{"formula": "ferroelectric orthorhombic hafnium oxide", "xc": "r²SCAN", "volume per atom [Å³ per atom]": 11.1, "experiment": "HfO2 (P21/c): volume = 11.53 Å³/atom (diffraction)"}
{"formula": "fcc Ar", "sg": "Fm-3m", "case": "at 4.5 GPa", "xc": "HSE06+D3", "volume per atom [Å³ per atom]": 26.6}
{"formula": "gold cobalt tin sulfide (Au4CoSn2S7)", "sg": "C2", "xc": "r²SCAN", "remark": "not the ground state", "volume per atom [Å³ per atom]": 24.5}
{"formula": "Ba-Mg-Li compound Ba4Mg3Li", "sg": "P4/mmm", "xc": "HSE06", "density of electronic states g(E) within roughly 0.2 eV on either side of the Fermi level [states/eV per atom]": 0.911, "GH [GPa]": 10.44, "polycrystalline Young's modulus (Hill) [GPa]": 25.20, "elastic stiffness coefficient c11 [GPa]": 23.52, "elastic stiffness coefficient c12 [GPa]": 11.45, "elastic stiffness coefficient c13 [GPa]": 8.50}
{"formula": "InPbTeF", "sg": "P4/nmm", "xc": "SevenNet-l3i5 (machine-learned potential)", "remark": "without LO-TO splitting", "highest Γ-point phonon frequency [cm⁻¹]": 197}
{"formula": "vanadium indium oxide (VIn3O6)", "sg": "R3", "case": "spins antiparallel between neighbouring (10-11) planes", "xc": "mBEEF", "magnetic moment per atom [μB/atom]": 0.00}
{"formula": "ordered Cd0.25Hg0.5Zn0.25Te", "sg": "P-4m2", "xc": "r2SCAN+rVV10+SOC", "volume per atom [Å³ per atom]": 32.8}
{"formula": "yttrium oxide (Y4O3)", "sg": "I4/mmm", "xc": "MACE-MPA-0 (machine-learned potential)", "bulk modulus B0 [GPa]": 114}
{"formula": "Ir3Se2Te4", "sg": "C2/m", "xc": "PET-OMat-S (machine-learned potential)", "lowest optical-branch frequency at the BZ center (negative for an imaginary mode) [cm⁻¹]": 59.19}
{"formula": "KNaAl2Ge2", "sg": "P4mm", "case": "at 6 GPa", "xc": "PET-OMAD-S (machine-learned potential)", "volume per atom [Å³ per atom]": 20.2}
{"formula": "Sr-Li-Zn compound SrLi6Zn4", "sg": "P-6m2", "case": "in the unit cell of SrMg6Zn4", "xc": "MACE-MPA-0 (machine-learned potential)", "bulk modulus B0 [GPa]": 15}
{"formula": "ScAsTe", "sg": "P4/nmm", "xc": "LDA", "volume per atom [Å³ per atom]": 20.9}
{"formula": "Ti8Rh", "sg": "I4/mmm", "case": "at 12 GPa", "xc": "GFN1-xTB (tight binding)", "remark": "doubtful: it relaxed to a cell whose proportions differ from the given one's by over 8%", "volume per atom [Å³ per atom]": 15.6}
{"formula": "Pd-In-Sn compound Pd3InSn2", "sg": "P-6m2", "case": "at 1 GPa", "xc": "r²SCAN", "density of electronic states g(E) within roughly 0.2 eV on either side of the Fermi level [states/eV per atom]": 0.448}
{"formula": "Co-Au-Sn compound Co2AuSn4", "sg": "R-3m", "case": "at 5 GPa", "xc": "r²SCAN", "volume per atom [Å³ per atom]": 18.6}
{"formula": "bismuth lead niobium oxide (BiPb2NbO6)", "sg": "Amm2", "xc": "HSE06", "computed direct band gap [eV]": 2.744}
{"formula": "ordered Ca3Sn0.5Si0.5O", "sg": "P4/mmm", "case": "ordered, space group P4/mmm, 33% unlike pairs", "xc": "mBEEF", "volume per atom [Å³ per atom]": 22.3}
{"formula": "V2W4C3N3", "sg": "P3m1", "xc": "PBEsol", "density of electronic states g(E) within roughly 0.4 eV on either side of the Fermi level [states/eV per atom]": 0.306, "GH [GPa]": 249.9, "polycrystalline Young's modulus (Hill) [GPa]": 613.4, "elastic stiffness coefficient c11 [GPa]": 689.8, "elastic stiffness coefficient c12 [GPa]": 203.1, "elastic stiffness coefficient c13 [GPa]": 186.8}
{"formula": "Co3Ga2Ge", "sg": "Cmmm", "case": "spins alternating (001) planes", "xc": "r²SCAN", "magnetic moment per atom [μB/atom]": 0.00}
{"formula": "ordered Ba3Mo0.5W0.5O6", "sg": "R-3", "case": "-2% (10-10) biaxial strain", "xc": "PET-MAD-S 1.6 (machine-learned potential)", "strain energy [meV per atom]": 5.855, "average in-plane stress (tensile positive) [GPa]": -2.543}
{"formula": "PdNi3GeSi3", "sg": "R3", "case": "+2% uniaxial deformation along [11-20], cell otherwise fixed", "xc": "PBEsol", "density of electronic states g(E) within roughly 0.2 eV on either side of the Fermi level [states/eV per atom]": 0.369, "strain energy [meV per atom]": 3.406, "stress along the uniaxial loading direction (positive for tension) [GPa]": 4.372}
{"formula": "MoWSb3", "sg": "Cm", "case": "at 4 GPa", "xc": "PBEsol", "density of electronic states g(E) within roughly 0.2 eV on either side of the Fermi level [states/eV per atom]": 0.454}
{"formula": "Er-Zr-Co compound ErZrCo2", "sg": "Fm-3m", "xc": "PBEsol", "bulk modulus B0 [GPa]": 121}
{"formula": "Mg6Si2NF", "sg": "Fm-3m", "case": "+0.8% biaxial strain in the (111) plane", "xc": "r²SCAN", "volume per atom [Å³ per atom]": 15.7}